Calculated properties

* KCuZrSe3 (Cmcm): PBE E_form -1.14 eV/atom
* Mg2Si (Pnma): LAK E_form -0.04 eV/atom [measured: Mg2Si (Fm-3m): formation enthalpy -67 kJ/mol]
* NaBa2Cd2Bi4 (Cmce): r2SCAN E_form -0.63 eV/atom
* PbMnO4 (I41md): r2SCAN+U E_form -1.35 eV/atom